Within scalar-relativistic r2SCAN, an isolated pair of neutral He and As atoms (lowest electronic state found, spin-unrestricted) is found to have an expectation value of S² at a separation of 1.3 Å of 0.76, an expectation value of S² at a separation of 1.4 Å of 0.76, an expectation value of S² at a separation of 1.5 Å of 0.76, an expectation value of S² at a separation of 1.6 Å of 0.76, an expectation value of S² at a separation of 1.8 Å of 3.75 and an expectation value of S² at a separation of 2 Å of 3.75.
the gas-phase reaction [Sc(NCO)3]2 → 2 Sc(NCO)3 was studied in CCSD(T)//PBE0-D3(BJ) (remark: not checked against measurements), where its enthalpy change of dissociation at 298 K equals 242.9 kJ mol⁻¹.
Within rev-vdW-DF2, MoF5 on (110)-oriented tetragonal MoSi2 with a mixed Mo/Si terminating layer is found to have a nearest-neighbour Mo_ads–Si_surf distance of 2.53 Å, a d_min(Mo_ads-Mo_surf) of 2.98 Å, a nearest-neighbour F_ads–Mo_surf distance of 2.17 Å and a longest intra-adsorbate Mo-F bond length of 2.02 Å.
the reaction CH2C(CH)OH* → CH2C(CH)O* + H* on Ru(10-11) was studied in RPBE//rev-vdW-DF2, where its activation energy from the adsorbed reactant equals 0.88 eV.
a free-standing (001) film of 10 cation layers cut from α-PbO2-type (Pbcn) GeO2 (indexed on a 4.3 × 5.3 × 4.8 Å cell, bare) was studied in r2SCAN+rVV10 (remark: not checked against measurements), where its surface stress component parallel to the 4.30 Å lattice vector (positive = tensile) equals -3.31 N/m, its τ⊥ (surface stress normal to the 4.30 Å cell edge, tension positive) equals -2.74 N/m and its magnitude of the surface shear stress along the 4.30 Å cell edge equals 0.00 N/m.
CH3N* dissociation to CH2N* + H* at the (111) surface of molybdenum was studied in harmonic transition-state theory on optB88-vdW//rev-vdW-DF2 (remark: the same calculation in rev-vdW-DF2 missed its lab check on barriers), where its log10 kf(200 °C) in s⁻¹ equals 8.0, its log10 kf(300 °C) in s⁻¹ equals 8.7, its log10 kf(400 °C) in s⁻¹ equals 9.3 and its log₁₀(k_−1/s⁻¹), reverse step, per site with θ = 1 for each reacting adsorbate, T = 300 °C equals 6.3.
An O atom (bonded to 1 Ga and 2 Zn; 2.78 Å from the defect) at an O vacancy holding two H (charge +2; as one H on metal and a hydroxyl; the missing O was bonded to 2 In and 2 Zn; nearest metals Zn at 1.8 Å, In at 2.1 Å, In at 2.4 Å, Zn at 3.0 Å and Ga at 3.4 Å) in amorphous In-Ga-Zn oxide (In:Ga:Zn = 1:1:2) was studied in r2SCAN (remark: not checked against measurements; a learned potential made the glass; without the cell's charged background, about 0.2 eV higher per unit of positive charge; with the core hole its sign may differ), where its initial-state chemical shift of the O 1s binding energy from its mean in the defect-free film equals -0.32 eV and its O 1s BE shift (initial state only, same atom, defective minus pristine) equals 0.26 eV.
Within HSE06 on r2SCAN+rVV10 geometries, Ca-doped SrTiO3 perovskite (6 Ca replacing Sr per 8 f.u.) (space group P42mc, single quasi-random configuration, relaxed stress-free cell) (remark: not checked against measurements) is found to have a computed bandgap of 3.92 eV.
Within RPBE, Pt2Mo-type VNi2 (c > b > a) is found to have an a-axis lattice constant of 2.561 Å, a unit cell dimension b of 3.585 Å and a c-axis lattice parameter of 7.684 Å. In experiments on VNi2 (Immm), a = 2.559, b = 3.549, c = 7.641 Å (diffraction, on the paper's own axes).
Within r2SCAN-D4/SMD//B3LYP-D4 with no outer waters and a literature proton hydration energy, the ligand exchange [Ti(OH)4(H2O)2] + C2F3O2⁻ + H⁺ → [TiO(C2F3O2)(OH)(H2O)3] + H2O in water (ligand, in any protonation state: trifluoroacetate) (remark: not checked against measurements, and ωB97M-V/SMD's mean absolute error on binding constants is 8.1 log units) is found to have a decadic logarithm of Keq at 25 °C of 3.9.
Nb2B3 in Cmcm (relaxed using the r2SCAN functional, c the shortest axis and b the longest) was studied in r2SCAN, where its ballistic-limit conductance per cross-sectional area, current crossing the (111) plane equals 0.731 ×10¹⁵ S/m².
Within ωB97M-V//ωB97X-D3(BJ), the reaction BH(CO)(g) + e⁻ → B(CO)⁺(g) + H(g) + 2e⁻ (remark: not checked against measurements) is found to have a thermochemical threshold at 0 K of 12.92 eV.
A Zn atom (bonded to 4 O at 1.91 to 2.02 Å) in amorphous indium gallium zinc oxide with an atomic ratio of In:Ga:Zn = 1:1:4 (undefected host, quenched structure no. 1) was studied in HSE06 on r2SCAN geometries (remark: such values missed their lab check; a learned potential made the glass), where its C_Q(⁶⁷Zn) equals 14.9 MHz.
Dimethylbis(methylcyclopentadienyl)hafnium adsorbed on a full inhibitor layer of butanethiol (bound by BuSH + OH* → C4H9S* + H2O; 3.3 per nm²), less one molecule per cell, on a-HfO2 (6.7 OH/nm²) (1.19 nm² surface unit cell) was studied in transition-state theory on HSE06-D3(BJ)//r2SCAN+rVV10 (remark: not checked against measurements; one patch of a glass that a learned potential made; with estimated vibrations), where its activation energy of non-dissociative desorption at 250 °C (Arrhenius) equals 0.88 eV, its base-10 logarithm of the rate constant for desorption of the intact molecule in s⁻¹ at 150 °C equals 7.9, its base-10 logarithm of the rate constant for desorption of the intact molecule in s⁻¹ at 250 °C equals 9.9 and its base-10 logarithm of the rate constant for desorption of the intact molecule in s⁻¹ at 350 °C equals 11.3.
HF/AcOH-induced Si–O scission in Si(OH)3-OSi(OH)3 (a cluster mimicking SiO2) in aqueous medium (associative reaction path, 1 M etchant as a preformed complex, 3 added explicit waters) was studied in r2SCAN-D4/SMD//B3LYP-D4 (remark: this method missed its lab check; the change with temperature is unreliable), where its log10 of the Eyring rate constant per bond (s⁻¹) at 80 °C and 1 M preassociated etchant equals 5.2.
the gas-phase reaction SiBrCl3 → SiCl3 + Br was studied in r2SCAN+rVV10//PBE0-D3(BJ), where its enthalpy of reaction at 298 K equals 371.4 kJ mol⁻¹.
An In atom (bonded to 4 O; 2.60 Å from the defect) at interstitial H (charge +1; as a hydroxyl; nearest metals In at 2.6 Å, In at 2.8 Å, In at 2.8 Å, In at 3.0 Å and Ga at 3.1 Å) in amorphous indium gallium zinc oxide with an atomic ratio of In:Ga:Zn = 2:1:1 was studied in r2SCAN (remark: such values missed their lab check, which had only other elements; a learned potential made the glass), where its ¹¹⁵In quadrupolar coupling constant C_Q equals 186 MHz and its asymmetry parameter of the nuclear quadrupole interaction equals 0.87.
[WO2(C4H3O6)(OH)(H2O)]2- (solvent: water) (distorted octahedral, singlet, ligand bound by 1 alcohol O and 1 carboxyl O, protonated at alcohol O; ligand, in any protonation state: L-tartrate) was studied in ωB97M-V/SMD//B3LYP-D4 with no outer waters, where its W partial atomic charge (IAO) equals 2.04 e, its intrinsic atomic orbital charge on the L-tartrate ligand equals -2.12 e, its net charge on the water ligand from IAO population analysis equals 0.05 e, its q_IAO(OH ligand) equals -0.44 e, its IAO charge q(O_oxo), mean per ligand equals -0.77 e and its IAO charge on the most positive H equals 0.422 e.
Within RPBE, diffusion of the Al self-interstitial along the Σ7 (321)[-111] symmetric tilt grain boundary in CsCl-type RuAl (remark: not checked against measurements; a path might leave an antisite behind; may depend on the cell's width) is found to have an activation energy for migration along [1-45] of 2.14 eV.
An ordered monolayer of the silanetriol C12H25F3O3Si (O-H* + R-Si(OH)3 → O-Si(OH)2R* + H2O, R = 12,12,12-trifluorododecyl) on (0001) plane of low quartz (α-SiO2) with a silanol number of 9.7 OH/nm² (all geminal) (surface density 4.87 molecules per nm², 1 in each cell) was studied in optB88-vdW on rev-vdW-DF2 geometries (remark: not checked against measurements; the silanes aren't cross-linked; includes a rearrangement of the surface), where its monolayer formation energy per molecule from the uncoated substrate and the vapor (negative values favorable) equals -1.92 eV.
a bilayer of PtSSe (S-Pt-Se from the bottom) on H-MoTe2 in AbA CaB stacking (stacking notation starts at the bottom, capitals mark anions, common in-plane lattice imposed on the layers) was studied in LDA (remark: not checked against measurements), where its E_rel (reference: AbA BcA stacking) equals 35.87 meV per unit cell, its distance from the top atomic plane of the lower layer to the bottom atomic plane of the upper layer equals 2.956 Å, its potential step (top vacuum minus bottom vacuum) equals 337.3 mV, its interlayer shear mode of rigid layers equals 18.2 cm-1 and its layer-breathing mode (LBM) frequency for rigid layers equals 28.5 cm-1.
An N atom (in C4H12N, which has no bond to the surface; bonded to 3 H and C; donating 2 H bonds to O) of reacted BuNH2 (turned into C4H12N (with H from the slab, with no bond to the surface)) on TiN(111), with a full layer of O in the places of the next N, and H on one O in three (coverage 1.08 per nm²) was studied in r2SCAN ΔSCF on r2SCAN+rVV10 geometries (remark: its lab check passed, but had no case like this; an idealized termination; other products may be lower), where its initial-state part of BE(N 1s) − BE(substrate N 1s) equals 2.69 eV.
gaseous IrF (name: iridium monofluoride) was studied in ωB97M-V//ωB97X-D3(BJ), where its proportion of Ir 6s character in the vertically ionised molecular orbital equals 54 %, its proportion of Ir 5d character in the vertically ionised molecular orbital equals 43 % and its hole-orbital RMS radius (vertical ionisation) equals 1.4 Å.
gaseous SiHF2Cl (name: chlorodifluorosilane) was studied in PBE0-D3(BJ)//ωB97X-D3(BJ) (remark: this method's mean absolute error is over its lab check's limit; the ion is at best metastable), where its electron affinity E(optimized neutral) − E(optimized anion) equals -0.03 eV.
EuGe2-type BaSi2 (relaxed using the r2SCAN functional) was studied in PBEsol + Boltzmann transport with a constant relaxation time (remark: the same calculation in r2SCAN missed its lab check on Hall coefficients for a constant mean free path), where its low-field ordinary Hall constant at 295 K for a field applied along the a direction (positive if hole-like) equals -3.28 ×10⁻¹⁰ m³/C, its initial slope dρ_H/dB of the ordinary Hall resistivity at 295 K for B ∥ c (negative if electron-like) equals -3.85 ×10⁻¹⁰ m³/C and its direction-averaged ordinary low-field Hall coefficient RH at 295 K (negative for electrons) equals -3.47 ×10⁻¹⁰ m³/C.
decomposition of surface-bound SiH2F to SiHF* and H* on Ru/Si-terminated CsCl-type RuSi (110) was studied in rev-vdW-DF2 (remark: not checked against measurements), where its reaction energy for separately adsorbed reactants and products equals 0.24 eV.
The initial uptake of TaCl5 after the inhibitor (dimethylamino)trimethylsilane (100 Pa; a full layer wherever it stays) on clean (110) surface of molybdenum in comparison with amorphous SiO2 bearing 4.1 OH per square nanometer (precursor pressure at the surface 10 Pa) was studied in transition-state theory on optB88-vdW//r2SCAN+rVV10 (no better than guessing on published processes) (remark: r2SCAN+rVV10 missed its lab check on sticking probabilities; first steps on ideal surfaces, not a film's selectivity; one patch of a glass that a learned potential made; the slab has a lower form; this approach missed its lab check on selectivity; uptake on Mo(110) may be too high), where its decadic logarithm of the uptake rate ratio r(Mo(110))/r(SiO2) at 250 °C equals 11.5.
an isolated pair of neutral Ca and Mn atoms (lowest electronic state found) was studied in scalar-relativistic r2SCAN, where its HOMO energy at 0.5 Å equals -2.20 eV, its HOMO energy at 0.6 Å equals -3.24 eV, its HOMO energy at 0.7 Å equals -3.43 eV, its HOMO energy at 0.8 Å equals -3.83 eV, its HOMO energy at 0.9 Å equals -5.53 eV and its HOMO energy at 1 Å equals -5.20 eV.
An O atom (bonded to 1 In and 3 Zn; 2.62 Å from the defect) at an O vacancy holding one H (charge +1; as H on metal; the missing O was bonded to 1 In and 3 Zn; nearest metals Zn at 1.6 Å, Zn at 2.3 Å, In at 2.3 Å, Zn at 2.9 Å and Zn at 3.6 Å) in amorphous In-Zn-O with In:Zn = 1:2 was studied in HSE06 on r2SCAN geometries (remark: such values missed their lab check; a learned potential made the glass; includes a lasting rearrangement of the glass), where its ¹⁷O quadrupole coupling constant (C_Q) equals 1.28 MHz.
SiBr4/NbSi2(10-12) (Si-terminated) was studied in rev-vdW-DF2, where its adsorption zero-point energy difference, adsorbed minus free state equals 0.02 eV, its net adsorbate charge (Bader partitioning of the electron density) equals -0.04 e, its work function shift on adsorption at 1 adsorbate per 1.53 nm² equals -0.13 eV and its largest harmonic frequency of the adsorbed species equals 473 cm-1.
Ir on Si's site in 4H-SiC in P63mc (on the hexagonal site of Si, net spin 2 μB at charge -1 and 3 μB at charge -2) was studied in r2SCAN + one-dimensional multiphonon theory with HSE06 coupling (remark: such values missed their lab check badly, and real capture can be far faster), where its electron trapping cross-section at 300 K, direct multiphonon mechanism, trap charge -1 before capture equals 2.8e-17 cm².
Within r2SCAN, wz-Al0.75Sc0.25N with a cation-site La concentration of 8.33% ((0001) film, -1% biaxial strain, one Al32Sc12La4N48 SQS, single-domain) (remark: not checked against measurements) is found to have an elastic constant C11 of 279 GPa, an elastic constant C12 of 147 GPa, an elastic constant C13 of 117 GPa, an elastic constant C33 of 247 GPa and an elastic constant C44 of 77 GPa.